orthorhombic SnPtS₄ (space group Imma, no. 74) by SCAN => orientationally averaged effective hole mass (harmonic average) 0.658 m₀
hexagonal CaMgGe (space group P-62m, no. 189), [0001] axis strained by +2.4%, remaining dimensions unchanged by hybrid DFT (HSE06) => calculated band gap E_g 0.2 eV
monoclinic MgZnSn₂P₄O₁₆ (space group C2/m, no. 12) by DFT (PBEsol) => conduction-band effective mass 0.47 m₀
trigonal CdZn₅SSe₅ (space group P3m1, no. 156) by Stillinger-Weber (force field) => elastic modulus C44 27.00 GPa, Poisson's ratio (Voigt–Reuss–Hill average) 0.296, v_L (polycrystal) 4.498 km s⁻¹, v_t (polycrystal) 2.421 km s⁻¹, Debye temperature from elastic constants 282.5 K
cubic trimanganese silicide (Mn₃Si) (space group Pm-3m, no. 221) by DFT-LDA => V/N 11 Å3/atom; vs measured: Mn3Si (Fm-3m): volume = 11.71 Å³/atom (diffraction)
orthorhombic ordered VS₀.₅Se₁.₅ (space group Pmn2₁, no. 31), (001)-plane biaxial strain: +3% by rev-vdW-DF2 => V/N 20 Å3/atom
orthorhombic Pd₄InSn₂Sb (space group Pmm2, no. 25), lattice fixed to that of Ni₄InSn₂Sb by DFT (r2SCAN) => Debye temperature from elastic constants 246.1 K
orthorhombic CH₃SnNO (space group Pnma, no. 62) by r2SCAN+D3(BJ) => volumetric mass density 2.843 g/cm3, avg. NN distance r_NN 1.475 Å, a-axis lattice constant 7.834 Å, lattice constant b 6.935 Å, lattice constant c 7.042 Å, mean Sn-site bond distance (CN = 3) 1.692 Å